Simulation summary

With HSE06+D3, we obtain for Re(NH3)2O(OH)2·2H2O in C2 a calculated band gap Eg of 2.1 eV.
Calculations on MgMnN2 in Pna2_1 (without spin polarization) with r2SCAN yield a mass density of 4.00 g/cm3, a cohesive energy per atom of 4.12 eV atom⁻¹ and an electronic DOS g(EF) of 0.521 per eV per atom.
Calculations on MgSiF6 in R-3 with HSE06 yield a calculated band gap Eg of 10.6 eV.
With r2SCAN, we obtain for FeRuIr in P3m1 a mass density of 14.42 g/cm3, an energy relative to competing phases of 168 meV atom⁻¹, a cohesive energy per atom of 5.99 eV atom⁻¹ and an electronic DOS g(EF) of 0.75 per eV per atom.
With r2SCAN+rVV10, we obtain for Ni2S3 in Pmn21 a largest site-resolved magnetic moment of 1.29 μ_B and a μ_0M_s of 0.00 T.
Calculations on Ga2AlAs3 in Cc with r2SCAN yield a net magnetic moment μ of 0.0 μ_B/atom.
With r2SCAN, we obtain for Ca2AuO3 in Pmmm (without spin polarization) a cell volume per atom of 15 Å³/atom.
Calculations on CoPdO4 in P2/c with r2SCAN+U yield an E_f of -0.7 eV atom⁻¹.
With DD-r2SCANH with spin-orbit coupling, we obtain for spinel ZnAl2S4 a calculated band gap Eg of 3.9 eV. Measurements on ZnAl2S4 (Fd-3m) find a band gap of 3.5 eV (single crystal, 300 K, optical absorption edge).
Calculations on Ca2LaGaS5 in Pnma with r2SCAN yield a calculated smallest direct band-gap energy Eg,dir of 2.07 eV.
Calculations on the (110) surface of Cr2WO7 in Cm with r2SCAN yield an E_surf of 0.1 J m-2.
Calculations on triplite LiFe(SO4)F (element: Li) with r2SCANh yield an average binding energy per Li atom of 3.93 eV, an average voltage for full Li extraction of 3.93 V, a volume change upon lithium uptake relative to the lithium-free structure of 5.8 % and a calculated band gap after complete Li removal of 3.11 eV.
Calculations on K3SrNb2Mo2O12 in Fdd2 with r2SCAN yield an E_f of -2.6 eV atom⁻¹.
With r2SCAN+rVV10, we obtain for HfSi2N4 in R-3 a net magnetic moment μ of 0.0 μ_B/atom.
Calculations on WAs in Pnma with r2SCAN+rVV10 yield an E_f of 0.0 eV atom⁻¹.
With r2SCAN, we obtain for Ga2Ge7 in P-3m1 a cell volume per atom of 22 Å³/atom.
Calculations on MoTe in P6_3/m with r2SCAN+rVV10 yield a mass density of 7.05 g/cm3, an energy relative to competing phases of 3 meV atom⁻¹, a cohesive energy per atom of 4.50 eV atom⁻¹ and an electronic DOS g(EF) of 0.38 per eV per atom.
With r2SCAN, we obtain for the MnTiN2 (20-1) surface in P2/c a work function φ of 2.7 eV.
With r2SCAN, we obtain for SrNbWTe5 in P-1 a mass density of 6.91 g/cm3, an energy relative to competing phases of 43 meV atom⁻¹, a cohesive energy per atom of 4.16 eV atom⁻¹ and an electronic DOS g(EF) of 0.38 per eV per atom.
With r2SCAN+rVV10, we obtain for the MgB4O7 (0001) surface in P6_122 an E_surf of 0.7 J m-2.
With r2SCAN+rVV10, we obtain for the (001) surface of C21N in P-1 an E_surf of 0.2 J m-2.
Calculations on Fe2Au5As3 in P2_1 with r2SCAN+rVV10 yield an E_f of 0.0 eV atom⁻¹.
With r2SCAN, we obtain for the NaCoO2 (210) surface in Pna2_1 (remark: may be polar) an E_surf of 0.7 J m-2.
With r2SCAN+U, we obtain for NaNiRuO4 in Pmc2_1 a cell volume per atom of 10 Å³/atom.
With r2SCAN+rVV10, we obtain for BaIrGa in P4/nmm a net magnetic moment μ of 0.0 μ_B/atom.
With r2SCAN+U, we obtain for InF3 in R-3c (without spin polarization) a mass density of 4.82 g/cm3. In experiments on InF3 (hexagonal, R-3c), the density is 4.39 g/cm³ (298 K).
With r2SCAN+rVV10, we obtain for Cu2Se in C2/m an E_f of -0.1 eV atom⁻¹. Experiment gives Cu2Se (phase not stated) a formation enthalpy of -14.5 kcal/mol.
Calculations on VIrSi in Pnma with r2SCAN+rVV10 yield a net magnetic moment μ of 0.0 μ_B/atom.
Calculations on Sc20Mn3Ni4 in P-6m2 with the learned potential PET-OMATPES, at its own relaxed structure and not DFT's yield a MLIP-relaxed volume of 20.98 Å³/atom, a formation energy from a machine learning potential at its own optimized geometries of -0.172 eV atom⁻¹ and a ML-potential decomposition energy (negative if stable, all structures relaxed with the same potential) of 9 meV atom⁻¹.
Calculations on PdTe2O5 in P-421m with G0W0 with the Bethe-Salpeter equation (from r2SCAN) yield a lowest direct exciton energy (G0W0+BSE) of 2.35 eV.
Calculations on NiFe2Cl6 in Pnnm with r2SCAN+U+rVV10 yield a mass density of 3.51 g/cm3 and an energy relative to competing phases of 31 meV atom⁻¹.
Calculations on MnMoN2 in R3m with r2SCAN yield a net magnetic moment μ of 0.0 μ_B/atom.